Calculated properties

* monoclinic Fe$_2$Se$_3$S in Pm: DFT-r2SCAN ε$_∞$ 17.8, vibrational part of the static dielectric constant 4.96, real part of the refractive index 4.22, optical anisotropy Δn 0.549, R (below E$_g$) 0.380, electronic dipole polarizability 19.1 Å³ per formula unit
* orthorhombic KTeF$_5$ in Pbcm: DFT-r2SCAN ε$_∞$ 2.11, vibrational part of the static dielectric constant 2.30, real part of the refractive index 1.45, optical anisotropy Δn 0.029, R (below E$_g$) 0.034, electronic dipole polarizability 7.82 Å³ per formula unit
* LaAg2BiO2S2 in P4mm: DFT-r2SCAN ε$_∞$ 7.83, vibrational part of the static dielectric constant 82.8, real part of the refractive index 2.80, optical anisotropy Δn 0.126, R (below E$_g$) 0.224, electronic dipole polarizability 24.4 Å³ per formula unit
* orthorhombic SmVO$_3$ in Pnma: DFT-HSE06 ε$_∞$ 4.79, real part of the refractive index 2.19, optical anisotropy Δn 0.052, R (below E$_g$) 0.139, electronic dipole polarizability 7.75 Å³ per formula unit
* orthorhombic Cs$_2$LiAsO$_4$ in Cmc2$_1$: DFT-HSE06 ε$_∞$ 2.68, real part of the refractive index 1.64, optical anisotropy Δn 0.009, R (below E$_g$) 0.058, electronic dipole polarizability 12.9 Å³ per formula unit
* trigonal RbAl(SO$_4$)$_2$ in P-3m1: DFT-r2SCAN (remark: has imaginary modes) ε$_∞$ 2.26, real part of the refractive index 1.50, optical anisotropy Δn 0.007, R (below E$_g$) 0.041, electronic dipole polarizability 12.2 Å³ per formula unit, largest ω$_{LO}$ among the polar modes 1315 cm⁻¹
* orthorhombic CaSnO$_3$ in Imma: DFT-r2SCAN ε$_∞$ 3.90, real part of the refractive index 1.98, optical anisotropy Δn 0.018, R (below E$_g$) 0.107, electronic dipole polarizability 7.35 Å³ per formula unit, largest ω$_{LO}$ among the polar modes 766 cm⁻¹
* bixbyite In2O3 in Ia-3: DFT-HSE06 ε$_∞$ 4.04, real part of the refractive index 2.01, optical anisotropy Δn 0.000, R (below E$_g$) 0.113, electronic dipole polarizability 7.87 Å³ per formula unit [measured: electronic permittivity 4.5, refractive index 1.9985 (minimum-deviation prism)]
* BaBi2O6 in Fddd: DFT-r2SCAN ε$_∞$ 4.08, vibrational part of the static dielectric constant 7.99, real part of the refractive index 2.02, optical anisotropy Δn 0.117, R (below E$_g$) 0.114, electronic dipole polarizability 18.9 Å³ per formula unit
* trigonal Ba$_3$Y$_2$WO$_9$ in P-3m1: DFT-r2SCAN (remark: has imaginary modes) ε$_∞$ 4.28, real part of the refractive index 2.07, optical anisotropy Δn 0.005, R (below E$_g$) 0.121, electronic dipole polarizability 29.1 Å³ per formula unit, largest ω$_{LO}$ among the polar modes 764 cm⁻¹
* Ca2InNbO6 in P21/c: DFT-HSE06 ε$_∞$ 4.13, real part of the refractive index 2.03, optical anisotropy Δn 0.022, R (below E$_g$) 0.116, electronic dipole polarizability 15.2 Å³ per formula unit
* SrZr(PO4)2 in P-1: DFT-r2SCAN ε$_∞$ 3.04, vibrational part of the static dielectric constant 6.89, real part of the refractive index 1.74, optical anisotropy Δn 0.047, R (below E$_g$) 0.073, electronic dipole polarizability 15.1 Å³ per formula unit
* monoclinic Ge$_4$SiS$_6$ in Cc: DFT-HSE06 ε$_∞$ 7.06, real part of the refractive index 2.66, optical anisotropy Δn 0.176, R (below E$_g$) 0.205, electronic dipole polarizability 41.6 Å³ per formula unit
* hexagonal Ca$_4$Mn$_3$O$_3$(BO$_3$)$_3$(CO$_3$) in P6$_3$: r²SCAN+U and HSE06 ε$_∞$ 3.40, vibrational part of the static dielectric constant 6.30, real part of the refractive index 1.84, optical anisotropy Δn 0.091, R (below E$_g$) 0.088, electronic dipole polarizability 30.5 Å³ per formula unit [measured: refractive index 1.81 (gaudefroyite, at 589 nm, in the basal plane)]
* tetragonal Ca$_3$Cu$_2$O$_4$Cl$_2$ in I4/mmm: DFT-HSE06 ε$_∞$ 4.12, real part of the refractive index 2.03, optical anisotropy Δn 0.212, R (below E$_g$) 0.116, electronic dipole polarizability 19.3 Å³ per formula unit
* trigonal InGaVF$_6$ in P312: DFT-HSE06 ε$_∞$ 2.46, real part of the refractive index 1.57, optical anisotropy Δn 0.002, R (below E$_g$) 0.049, electronic dipole polarizability 11.5 Å³ per formula unit